Computed values

We ran PBEsol on PtPdNi2Si4 in Pm and found that its density of electronic states g(E) within roughly 0.2 eV on either side of the Fermi level is 0.257 states/eV per atom. When a 2D slab of MoTa3Se8 is calculated with PBEsol, the density of electronic states g(E) within roughly 0.2 eV on either side of the Fermi level is 0.227 states/eV per atom. We ran r2SCAN on Ti2CGe MAX phase in P63/mmc (+1% uniaxial strain along [0001]) (remark: doubtful) and found that its density of electronic states g(E) within roughly 0.2 eV on either side of the Fermi level is 0.396 states/eV per atom. When Fe2PCl in P4mm, tetragonal (+2% strain along [110], no Poisson relaxation) is calculated with rev-vdW-DF2, the density of electronic states g(E) within roughly 0.2 eV on either side of the Fermi level is 0.712 states/eV per atom, the average vF is 2.233 10⁵ m/s, the spin polarisation in the vicinity of the Fermi level is -24.22 %, the highest spin magnetic moment among all atomic sites is 2.100 μ_B, the strain energy per atom is 3.146 meV atom⁻¹ and the tension-positive uniaxial stress is 3.129 GPa. When AlTiSm2O6 in P4/mmm, tetragonal (under an applied pressure of 3 GPa) is calculated with PBE, the density of electronic states g(E) within roughly 0.2 eV on either side of the Fermi level is 1.475 states/eV per atom, the spin polarisation in the vicinity of the Fermi level is 98.81 % and the highest spin magnetic moment among all atomic sites is 5.299 μ_B. We ran PBEsol on PtLiSi in F-43m (+1% biaxial strain in the (001) plane) and found that its density of electronic states g(E) within roughly 0.2 eV on either side of the Fermi level is 0.437 states/eV per atom, its average vF is 8.320 10⁵ m/s, its strain energy per atom is 0.735 meV atom⁻¹ and its mean biaxial stress (tension positive) is 0.992 GPa. We ran r2SCAN on Sn4Pt in Ccce, orthorhombic and found that its density of electronic states g(E) within roughly 0.2 eV on either side of the Fermi level is 0.278 states/eV per atom. We ran PBE+D3(BJ) on MoReS2Se2 in P-6m2 (-1% uniaxial strain along [1-100]) and found that its density of electronic states g(E) within roughly 0.2 eV on either side of the Fermi level is 0.366 states/eV per atom, its strain energy per atom is 0.975 meV atom⁻¹ and its tension-positive uniaxial stress is -1.758 GPa. When Ge7C in P3m1 (-0.8% biaxial strain in the (0001) plane) is calculated with PBE (remark: doubtful: the k-mesh, or the interpolation on it, may be too coarse), the density of electronic states g(E) within roughly 0.2 eV on either side of the Fermi level is 0.089 states/eV per atom. When Si3CGe2 in P3m1, trigonal is calculated with PW91, the density of electronic states g(E) within roughly 0.2 eV on either side of the Fermi level is 0.124 states/eV per atom. When B1 HfN is calculated with TPSS, the density of electronic states g(E) within roughly 0.2 eV on either side of the Fermi level is 0.299 states/eV per atom and the average vF is 11.05 10⁵ m/s. When Al4Ni3Rh in P4/mmm, tetragonal is calculated with optB88-vdW, the density of electronic states g(E) within roughly 0.2 eV on either side of the Fermi level is 0.350 states/eV per atom. We ran LDA on CoAl2 in Cmcm (on the lattice of TiAl2) and found that its density of electronic states g(E) within roughly 0.2 eV on either side of the Fermi level is 0.580 states/eV per atom. When Ag4SrSb2 in R-3m, rhombohedral is calculated with SCAN, the density of electronic states g(E) within roughly 0.2 eV on either side of the Fermi level is 0.125 states/eV per atom. When Ti2PtNiSi4 in Pm is calculated with MS2, the density of electronic states g(E) within roughly 0.2 eV on either side of the Fermi level is 0.394 states/eV per atom. When InCuO2 in P4mm, tetragonal is calculated with PBE, the density of electronic states g(E) within roughly 0.2 eV on either side of the Fermi level is 0.295 states/eV per atom and the average vF is 5.677 10⁵ m/s. We ran vdW-DF-cx on CuFe in I41/amd, tetragonal and found that its density of electronic states g(E) within roughly 0.2 eV on either side of the Fermi level is 0.896 states/eV per atom, its average vF is 3.092 10⁵ m/s, its spin polarisation in the vicinity of the Fermi level is -57.18 % and its highest spin magnetic moment among all atomic sites is 2.453 μ_B. When Fe0.5Cu0.5 (alloy, Fm-3m) is measured, the ordered moment is 2.35 μB (for Fe, low-temperature saturation magnetization). When Si2CGe in R3m, rhombohedral is calculated with WC, the density of electronic states g(E) within roughly 0.2 eV on either side of the Fermi level is 0.235 states/eV per atom and the average vF is 8.260 10⁵ m/s. When Co3Fe3Mn2 in Pmm2, orthorhombic (+2.4% axial strain in the [100] direction) is calculated with r2SCAN, the density of electronic states g(E) within roughly 0.2 eV on either side of the Fermi level is 1.007 states/eV per atom, the spin polarisation in the vicinity of the Fermi level is -49.59 % and the highest spin magnetic moment among all atomic sites is 2.956 μ_B. We ran r2SCAN on Pt6GeSi2 in P-6, hexagonal and found that its density of electronic states g(E) within roughly 0.2 eV on either side of the Fermi level is 0.190 states/eV per atom. We ran LDA on NbW in Pm-3m and found that its density of electronic states g(E) within roughly 0.2 eV on either side of the Fermi level is 0.530 states/eV per atom, its average vF is 8.951 10⁵ m/s, its modulus of rigidity (Hill average) is 92.22 GPa, its Hill-averaged Young's modulus is 247.9 GPa and its relative energy E_rel (reference: Cmmm structure) is 0.44 meV atom⁻¹. When bcc Fe in Im-3m, cubic (+4.5% biaxial (111) strain at constant perpendicular cell length) is calculated with PBEsol, the density of electronic states g(E) within roughly 0.2 eV on either side of the Fermi level is 0.967 states/eV per atom, the average vF is 3.839 10⁵ m/s, the highest spin magnetic moment among all atomic sites is 2.266 μ_B and the mean biaxial stress (tension positive) is 17.46 GPa. In experiments on unstrained Fe (Im-3m), the ordered moment is 2.2 μB (for Fe, polarized neutron diffraction). We ran r2SCAN on Ag5CuSn2 in Pmm2 (-3% biaxial strain in the (010) plane) and found that its density of electronic states g(E) within roughly 0.2 eV on either side of the Fermi level is 0.261 states/eV per atom. When ZrTi2N3 in P-3m1 (+3% biaxial strain in the (0001) plane, other dimensions held) is calculated with PBE, the density of electronic states g(E) within roughly 0.2 eV on either side of the Fermi level is 0.390 states/eV per atom.